DFT results

* Dy2O2Te (I4/mmm): r2SCAN cell volume per atom 19.0 A^3/atom [lab value: volume 19.09 Å³/atom (diffraction)]
* CaC4O4 (#141): r2SCAN cell volume per atom 13.5 A^3/atom
* Pd4Au3 (#166): PBEsol cell volume per atom 15.6 A^3/atom
* Y3Cu5 (#63): r2SCAN cell volume per atom 18.8 A^3/atom
* YIrSi (#62): r2SCAN cell volume per atom 17.9 A^3/atom
* Cu4MnSe4 (#215): r2SCAN cell volume per atom 19.4 A^3/atom
* La2Pd21P6 (#225): r2SCAN cell volume per atom 15.7 A^3/atom
* CuZn2AlTe4 (#82): r2SCAN cell volume per atom 27.9 A^3/atom